First-principles data

zinc gallium telluride in P-42m; hybrid DFT (HSE06); calculated band gap 1.4 eV; vs experiment: ZnGa2Te4 (defect chalcopyrite, I-4): band gap = 1.35 eV (298 K, structure assignment uncertain)
Ca4PI5 in C2/m; r²SCAN+rVV10; calculated band gap 2.4 eV
HfZr2N4 in Cmcm; hybrid DFT (HSE06); calculated band gap 0.7 eV
nickel(II) hexafluoroantimonate in P-1; hybrid DFT (HSE06); calculated band gap 5.8 eV
ordered Ba1.5Sr0.5Zn in P4/mmm; DFT (r2SCAN); calculated band gap 0.0 eV
UMgBa2S6 in P2_1/c; r²SCAN+rVV10; calculated band gap 1.0 eV
MoKCs2Br6 in Fm-3m; hybrid DFT (HSE06); calculated band gap 3.5 eV
NaAgTcCl6 in P-31c; DFT (r2SCAN); calculated band gap 1.7 eV
MgSn2O5 in Cmcm; hybrid DFT (HSE06); calculated band gap 3.6 eV
La2NiPt3Sn4 in P-4m2; DFT (r2SCAN); calculated band gap 0.0 eV
C8H16N2O2S2 in P2_1/c; hybrid DFT (HSE06); calculated band gap 2.9 eV
chloryl fluoride in Cc; r²SCAN+rVV10; calculated band gap 4.0 eV
UKBr6 in C2/m; hybrid DFT (HSE06); calculated band gap 2.8 eV
ZrAu5 in C2/m; DFT (r2SCAN); calculated band gap 0.0 eV
AlCuNiHf in P-6m2; DFT (r2SCAN); calculated band gap 0.0 eV
La2Sb2O7 in P1; hybrid DFT (HSE06); calculated band gap 3.0 eV
MgZr2Al2 in P4/mbm; DFT (r2SCAN); calculated band gap 0.0 eV
Mg3Rh4Ge in I4/mmm; DFT (r2SCAN); calculated band gap 0.0 eV
RbCdScCl6 in P-31c; hybrid DFT (HSE06); calculated band gap 5.3 eV
CuAg2Br2Cl in Cmc2_1; hybrid DFT (HSE06); calculated band gap 1.8 eV
Ti3Mn3Sb2O16 in P1; hybrid DFT (HSE06); calculated band gap 2.2 eV
Bi7O5F11 in C2; hybrid DFT (HSE06); calculated band gap 5.3 eV; vs experiment: band gap = 4.05 eV (UV-vis diffuse reflectance)
Np2TlF8 in C2/m; DFT (r2SCAN); calculated band gap 0.0 eV
AuPbRbS2 in Cmme; hybrid DFT (HSE06); calculated band gap 0.8 eV